{"compound": "GaS", "space_group": "R-3m", "measured": "GaS (P63/mmc): volume 21.57 Å³/atom (diffraction)", "method": "r2SCAN+rVV10", "volume [Å³/atom]": 21.6}
{"compound": "LiVI3", "space_group": "P63/mmc", "method": "B3LYP", "remark": "not the ground state", "largest spin moment on one atom [μB]": 2.818}
{"compound": "AlLaSn", "space_group": "I4/mmm", "method": "GGA-PBEsol", "lowest optical phonon at the zone centre (negative if imaginary) [cm⁻¹]": 69.24, "resistivity from phonons at 300 K (in the basal plane) [μΩ cm]": 40.81, "resistivity from phonons at 300 K (along c) [μΩ cm]": 66.47, "electron-phonon coupling constant λ": 0.497, "electrons' mean free path at 300 K [nm]": 4.975}
{"compound": "Co4AlIn2Ge", "space_group": "Pmmm", "method": "r²SCAN", "net moment [μB/atom]": 0.35}